Computed values

| Compound | Space group | System | expt. | Theory | Volume [Å³/atom] |
|---|---|---|---|---|---|
| monoclinic scandium aluminate | Cm, #8 | - | ScAlO3 (Pnma): volume 9.30 Å³/atom (283 K, diffraction) | PET-OMat-S+D3(BJ) (machine-learned potential) | 11.2 |
| Ti3PtSi4 | Pm | -1.5% biaxial strain in the (001) plane | - | GGA-PBEsol | 14.4 |
| trigonal Ge2Si | P3m1, #156 | - | - | GGA-PBEsol | 21.9 |
| Fe3PdN | Pm-3m | - | - | revTPSS | 11.2 |
| ZrTiIr4 | F-43m | - | - | PET-MAD-S 1.6 (machine-learned potential) | 16.3 |
| monoclinic Ti4B3C | Pm, #6 | +0.8% biaxial strain in the (001) plane | - | PET-OMAD-S (machine-learned potential) | 10.1 |
| coesite (silicon dioxide) | C2/c, #15 | -3% biaxial strain in the (001) plane | unstrained SiO2 (C2/c): volume 12.71 Å³/atom (diffraction) | MACE-MPA-0 (machine-learned potential) | 11.4 |
| In5GaN6 | Cm | - | - | PET-OMAD-S (machine-learned potential) | 14.8 |